Simulation summary

SrPbTi<sub>2</sub>O<sub>6</sub> [P4mm] / PW91 / hole mass (harmonic mean over directions) 1.520 m_e
Sn<sub>3</sub>S<sub>2</sub>Se<sub>4</sub> [C2/m], C2/m site ordering, fraction of unlike pairs = 44% / r2SCAN+rVV10 (remark: doubtful: it includes the strain energy of another functional's geometry) / formation energy -0.47 eV/atom
Al6N5P [P3m1] / AM05 (remark: doubtful: it includes the strain energy of another functional's geometry) / formation energy -1.18 eV/atom
B20 nickel monosilicide [P2<sub>1</sub>3] / SevenNet-l3i5 (machine-learned potential) / volume 11.5 Å³/atom [measured: NiSi (Pnma): volume = 12.09 Å³/atom (diffraction)]
β-disodium disulfide, -0.5% [0001] uniaxial strain / PBE+D3(BJ) / volume 21.2 Å³/atom [measured: unstrained NaS (R-3m): volume = 26.23 Å³/atom (diffraction)]
ordered Ga<sub>0.8</sub>Al<sub>0.2</sub>P<sub>0.4</sub>As<sub>0.6</sub> [R3m], biaxial ε<sub>∥</sub> = +1%, (0001) plane / LDA / electron effective mass 0.08 m_e
barium metatitanate (BaTiO<sub>3</sub>) [Pm-3m], at the lattice parameters of BaTaO<sub>3</sub> / PET-MAD-S 1.6 (machine-learned potential) / bulk modulus 130 GPa [measured: unstrained BaTiO3 (cubic perovskite, Pm-3m): bulk modulus = 200 GPa]
HfTa<sub>2</sub>NbC<sub>4</sub> [Cmmm], +1.5% [100] uniaxial strain / PBE / longest distance from Hf to its first shell of neighbours 2.287 Å / mean transverse strain -0.355 %
K<sub>3</sub>BaSe<sub>2</sub>Br [P4/mmm] / PET-OMat-S (machine-learned potential) (remark: without LO-TO splitting) / highest zone-center phonon 125 cm-1
TiTa [Cmmm] / PBE / lattice constant a 3.277 Å / lattice constant b 4.643 Å / lattice constant c 4.645 Å / density 10.75 g/cm³ / mean distance to the nearest neighbour 2.841 Å / shortest distance from Ta to its first shell of neighbours 2.841 Å
Ag3AsO4 [P-43n], on the lattice of Ag3PO4 / PBEsol / lowest optical phonon at the zone centre (negative if imaginary) -35.58 cm⁻¹
ordered Mg<sub>0.75</sub>Zn<sub>0.25</sub>O [Cmmm] / PBE / energy relative to the P21/m structure -0.89 meV/atom
Sn<sub>2</sub>PbSi<sub>5</sub> [Cmm2] / PBE / volume 26.2 Å³/atom
Ta2Co12P7 [P-6] / WC / magnetic moment 0.11 μB/atom
ordered Sn<sub>0.2</sub>Si<sub>0.8</sub>C [R3m], (10-10) biaxial strain, ε<sub>∥</sub> = +1.5%, ε<sub>⊥</sub> = 0 / GFN1-xTB (tight binding) (remark: doubtful) / electron effective mass 0.67 m_e
ordered SnS<sub>1.5</sub>Te<sub>0.5</sub> [C2], at 1 gigapascals / B3PW91 / calculated smallest direct gap 2.532 eV